Computed values

AlB2-type TaB2 (space group P6/mmm), (10-11)-oriented surface, 8.3 Å thick film
functional: HISS
calculated band gap: 0.0 eV
experiment: bulk TaB2 (P6/mmm): band gap 0 eV (metallic, no gap)

Cs4TeHI (space group I4mm), (100)-oriented surface, 14.1 Å thick film
functional: HSE06
calculated band gap: 1.6 eV

NbRh2Al3 intermetallic (space group P4/mmm), (110)-oriented surface, 4.2 Å thick film
functional: HSEsol+SOC
calculated band gap: 0.0 eV

MoAl intermetallic (space group P4/nmm)
functional: HSE06
calculated band gap: 0.0 eV

Zr4Ti3Mn5V4 intermetallic (space group I4mm)
functional: N12
calculated band gap: 0.0 eV

Sc4Pt2AuAg (space group R-3m), (11-20) surface, 11.7 Å film
functional: HISS
calculated band gap: 0.0 eV

barium aluminum oxide (BaAl2O4) (space group P21/m)
functional: r²SCAN
calculated band gap: 3.9 eV
experiment: BaAl2O4 (P63): optical gap 6.5 eV (roughly, at 10 K, by ultraviolet excitation spectroscopy, on a powder)

FrHPo (space group Amm2), (010) surface, 12.5 Å film
functional: HSE06
calculated band gap: 0.0 eV

VAl5 intermetallic (space group P6322)
functional: r²SCAN
calculated band gap: 0.0 eV

Ca6CoNiMn2O12 (space group R32)
functional: r²SCAN0
remark: not the ground state
calculated band gap: 4.1 eV

magnesium nickel silicide (Mg2NiSi) (space group P63/mmc), (10-10)-oriented surface, 10.6 Å thick film
functional: HSE06
calculated band gap: 0.0 eV

TiPd intermetallic (space group P4/mmm), (110)-oriented surface, 21.7 Å thick film
functional: SCAN+rVV10
calculated band gap: 0.0 eV